Simulation summary

V6O13 (C2/m); BLYP; K$_0$ 132 GPa
calcite calcium carbonate (R$\bar{3}$c, no. 167); rVV10; unit-cell edge length a 5.036 Å; c-axis length 16.894 Å; vs observed: a = 4.989, c = 17.044 Å (calcite, powder, 300 K, energy-dispersive XRD)
NaCl-type strontia; r2SCAN0; theoretical E$_{gap}$ 5.8 eV; vs observed: band gap = 5.8 eV
monoclinic Ca$_4$LaO(BO$_3$)$_3$ (LaCOB) (Cm, no. 8); r2SCAN; formation energy from the elements -3.2 eV per atom
wurtzite-stannite Li$_2$CdGeS$_4$; B3LYP; unit-cell edge length a 7.886 Å; lattice parameter b 6.930 Å; c-axis length 6.492 Å; vs observed: a = 7.737, b = 6.85, c = 6.369 Å (296 K, diffraction, on the paper's own axes)
NiWO4 (P2/c); r2SCAN+rVV10 (remark: the highest polar mode's); zone-center TO phonon frequency 852 cm-1
orthorhombic SrPbO3 (Pnma); B3LYP; unit-cell edge length a 6.060 Å; lattice parameter b 8.421 Å; c-axis length 5.918 Å; vs observed: a = 5.952 Å (14 K, powder XRD, on the paper's own axes)
orthorhombic ZrI$_3$ (zirconium(III) iodide) (Pmmn, no. 59); r2SCAN+D4; formation energy from the elements -1.1 eV per atom; vs observed: ZrI3 (phase not stated): formation enthalpy = -397.48 kJ/mol (298 K)
monoclinic AuSe (gold monoselenide) (C2/m, no. 12); r2SCAN+rVV10; unit-cell edge length a 8.332 Å; lattice parameter b 3.685 Å; c-axis length 6.345 Å; angle between the a and c axes 105.82 degrees; vs observed: a = 8.363 Å (powder X-ray diffraction, on the paper's own axes)
hexagonal lanthanum(III) oxide; MS2; c$_{33}$ 134 GPa; c$_{44}$ 62.7 GPa; c$_{66}$ 42.4 GPa
spinel cadmium selenochromite (Fd$\bar{3}$m, no. 227); HSEsol; c$_{33}$ 106 GPa; c$_{44}$ 39.7 GPa; c$_{66}$ 39.7 GPa
cubic PtAs$_2$ (platinum diarsenide) (Pa$\bar{3}$, no. 205); r2SCAN, corrected for spin-orbit coupling; formation energy from the elements -0.6 eV per atom; vs observed: formation enthalpy = -176 kJ/mol, or -0.607 eV per atom (give or take 0.051, at 298 K, from decomposition pressures by torsion effusion)